{"compound": "Ga3As2Sb", "space_group": "Imm2", "system": "(100)-plane biaxial strain: -2%", "method": "PBEsol", "strain energy per atom [meV/atom]": 8.717, "average in-plane normal stress (+ tensile, − compressive) [GPa]": -2.811}
{"compound": "Al2AsSb", "space_group": "R3m", "system": "(0001)-plane biaxial strain: -0.75%", "method": "PET-OMat-S (machine-learned potential)", "strain energy per atom [meV/atom]": 1.235, "average in-plane normal stress (+ tensile, − compressive) [GPa]": -0.967}
{"compound": "V5B2Si", "space_group": "I4/mcm", "system": "(001)-plane biaxial strain: +1%", "method": "PET-OMat-S (machine-learned potential)", "average volume per atom [Å^3/atom]": 11.4, "expt.": "unstrained V5B2Si (I4/mcm): volume = 11.38 Å³/atom (diffraction)"}
{"compound": "Ta3NbC4", "space_group": "C2/m", "system": "+1% uniaxial deformation along [001]", "method": "PBE", "average volume per atom [Å^3/atom]": 11.3}
{"compound": "Sn6Ge2SSe5Te2", "space_group": "Pm", "method": "PW91", "harmonic mean of the directional hole effective masses [m0]": 0.804}
{"compound": "ZrSn2HfO8", "space_group": "I-4", "method": "HSE06@PBE", "calculated energy gap [eV]": 4.61}
{"compound": "PtSSe", "system": "isolated sheet", "method": "r2SCAN", "mean 2D Young's modulus [N/m]": 80.74}
{"compound": "gold", "space_group": "Im-3m", "method": "LDA", "mean Fermi speed [10⁵ m/s]": 14.03}